Simulation summary

Q: What does DD-r2SCANH with spin-orbit coupling give for Bi3(TeO6)(BO3) (P63) (on the r2SCAN structure)?
A: The computed least direct gap is 4.38 eV.

Q: What does HSE06, corrected for spin-orbit coupling give for Rb3Sb2Br9 (P-3m1)?
A: The computed least direct gap is 2.38 eV.
In the lab, it shows an optical gap of 2.48 eV (at an unstated temperature).